Computed values

Crystal, Space group, Case, Theory, Remark, Result, experiment
BaIrP, Cmce, "(010) surface, 7.7 Å film", GGA-PBEsol, -, electron work function 3.98 eV, -
Mg2Cr2O7, C2/m, -, GGA-PBEsol, doubtful, conduction-band effective mass 1.92 mₑ, -
Ni9Si2Sb, P4/mmm, "neutral Sb_Ni defect (site 4 of 4), 48 atoms per supercell", r2SCAN+rVV10, -, N(E) within ~0.4 eV of EF 0.615 states/eV per atom, -
Ba2CaUO6(010) surface, P2_1/c, film 12.2 angstroms in thickness, r2SCAN meta-GGA, -, theoretical bandgap 1.61 eV, -
Si3Ge2Sn(010) surface, Cm, 4.0 Å layer with hydrogen surface passivation, GGA-PBEsol, -, ionization energy 4.94 eV, -
AgCd2GaSe4(010) surface, Cm, film 4.2 angstroms in thickness, HSE03, -, theoretical minimum direct energy gap 2.506 eV, "bulk AgCd2GaSe4 (Pmn21): band gap 1.7 eV (293 K, optical absorption edge)"
In2Ga2P3As, Pm, "neutral In_Ga defect (site 2 of 4), 32 atoms per supercell, pure elements as reference", GGA-PBEsol, -, formation energy E_f 0.36 eV, -
Pt7Ni2(11-20) surface, P-31m, film 4.7 angstroms in thickness, GGA-PBEsol, -, surface formation energy 2.12 J/m², -